First-principles data

Formula  Space group  Case  Theory  Remark  Total magnetic moment per atom [μ_B/atom]  measured
CrAg4F7  F-43m  -  PBE+U  -  0.25  -
C1b AuMnSb  -  -  DFT (r2SCAN)  not the ground state  1.62  -
Mn3Ca2O8  C2/m  -  DFT (r2SCAN)  -  0.69  -
NbVLi2Se6  P4/m  using the Li2TaNbSe6 cell parameters  DFT (PBEsol)  -  0.01  -
CrCTe  Cmc21  using the MoCTe cell parameters  PBE+D3(BJ)  -  0.73  -
SbVSe4  P-6m2  -  SCAN  -  0.17  -
Ag2Pt3Ru5  Cmmm  uniaxial strain ∥ [100]: +3%, transverse dimensions constant  DFT (PBE)  -  0.16  -
Ni5Pt2Fe  P4/mmm  -  DFT-LDA  -  0.82  -
In3TiO6  R3  uniaxial strain ∥ [11-20]: +3.6%, transverse dimensions constant  DFT (PBEsol)  -  0.02  -
VLaLiAs2  Pmmm  -  rSCAN  -  0.49  -
NbHf2TiO8  Cmmm  (001) biaxial strain, ε = +1.6%  DFT (PBEsol)  -  0.07  -
NiFe2Pt3  Pmm2  using the Mn3Fe2Ni cell parameters  DFT (PBE)  -  0.76  -
PdNi2  P-6m2  -  DFT (r2SCAN)  -  0.59  -
Cu2FeSnS4 (CFTS)  Fmm2  -  DFT (PBEsol)  -  0.00  -
Co3Al2GeO8  Imm2  -  DFT (PBEsol)  -  0.11  -
cubic perovskite strontium cobaltite  Pm-3m  (001) biaxial strain, ε = -0.8%  DFT (PBE)  -  0.52  unstrained SrCoO3 (cubic perovskite, Pm-3m): saturation moment per atom = 0.5 μB